Calculated properties

[PBE+U] KLi4VO5 (P-1): net moment = 0.00 μB per atom
[PBEsol] NbV3O8 (Cmmm, #65): net moment = 0.33 μB per atom
[LDA] Cd4TeS3 (P-43m), +2.4% uniaxial strain along [111]: lowest optical phonon at the zone centre (negative if imaginary) = 45.59 cm⁻¹
[PBE] AgIn4 (P-6m2, #187) (remark: doubtful: it includes the strain energy of another functional's geometry): energy of formation = 0.03 eV per atom
[r2SCAN+D3(BJ)] TaW2MoS8 (P3m1), +1.5% uniaxial strain along [1-100]: volume = 18.5 Å³ per atom
[PBEsol] Sc3In2N5 (R-3m), -3% biaxial strain in the (0001) plane: volume = 11.2 Å³ per atom
[PET-MAD-S 1.6+D3(BJ) (machine-learned potential)] CdTe (P6222, #180): shear modulus (Hill average) = 16.92 GPa, Young's modulus (Hill average) = 45.13 GPa, Poisson's ratio (Hill average) = 0.334, longitudinal speed of sound in a polycrystal = 3.232 km/s, transverse speed of sound in a polycrystal = 1.615 km/s, elastic Debye temperature = 172.2 K [expt.: CdTe (F-43m): shear modulus 14.2 GPa, Poisson's ratio 0.4; CdTe (cubic, F-43m): Debye temperature 160 K; CdTe (zincblende, F-43m): Young's modulus 37 GPa, longitudinal speed of sound 3.4 km/s (300 K), transverse speed of sound 1.7 km/s (300 K)]
[PBE+U] Gd2Fe17B3 (R-3m, #166): energy of formation = -0.07 eV per atom
[PBE] AlFeP2S6, sheet: net moment = 0.30 μB per atom
[PBE] SnGe2SiO8 (P3, #143), pressure: 5 GPa: calculated band gap = 3.12 eV
[PBEsol] A-type Sc2O3, +1.2% axial strain in the [11-20] direction: mean transverse strain = -0.537 %
[PBE+D3(BJ)] In2GaP3 (P3m1): energy of formation = -0.27 eV per atom
[PBEsol] cubic PbTiO3 (Pm-3m), started as Pm-3m: lowest optical phonon at the zone centre (negative if imaginary) = -149.7 cm⁻¹, mean electronic relative permittivity = 8.644 [expt.: PbTiO3 (P4mm): electronic permittivity 7 (300 K)]
[PBEsol] Pb2ZrTiO6 (I4mm, #107), (001) biaxial strain, ε = -0.75%: lattice constant a = 5.626 Å, lattice constant c = 8.395 Å, density = 8.117 g/cm³, mean distance to the nearest neighbour = 2.042 Å, shortest distance from Zr to its first shell of neighbours = 1.944 Å, longest distance from Zr to its first shell of neighbours = 2.390 Å
[PBEsol] TiAu2 (I4/mmm, #139): volume = 16.4 Å³ per atom [expt.: volume 16.74 Å³/atom (diffraction)]
[PBE] Be12Co (I4/mmm, #139): volume = 8.0 Å³ per atom
[PBE+D3(BJ)] Pt3S2Se4 (P3m1, #156), (0001) biaxial strain, ε = +1.5%: volume = 19.0 Å³ per atom
[PBEsol] rock-salt MgS: elastic constant C44 = 54.35 GPa, Poisson's ratio (Hill average) = 0.217, longitudinal speed of sound in a polycrystal = 7.524 km/s, transverse speed of sound in a polycrystal = 4.524 km/s, elastic Debye temperature = 575.4 K
[PBE+U] La3FePbO8 (Cmcm, #63): net moment = 0.39 μB per atom
[r2SCAN] MoN (P63/mmc): density = 9.104 g/cm³, mean distance to the nearest neighbour = 2.159 Å, lattice constant a = 2.849 Å, lattice constant c = 11.41 Å, shortest distance from Mo to another atom = 2.140 Å [expt.: MoN (hexagonal): density 9.18 g/cm³ (theoretical (full) density)]
[PBEsol] LaLuO3 (P3m1, #156) (remark: without LO-TO splitting): top optical phonon = 517 cm⁻¹
[PET-OMAD-S (machine-learned potential)] BiSbS3 (C2, #5) (remark: doubtful: it relaxed to a cell whose proportions differ from the given one's by over 8%): volume = 24.5 Å³ per atom
[r2SCAN] CoCuIn2 (P4/mmm, #123) (remark: not the ground state; doubtful: it includes the strain energy of another functional's geometry): energy of formation = 0.14 eV per atom
[WC] NbMoC2 (P4/mmm, #123): density of states within about 0.2 eV of the Fermi level = 0.458 states/eV per atom, mean Fermi velocity = 6.807 10⁵ m/s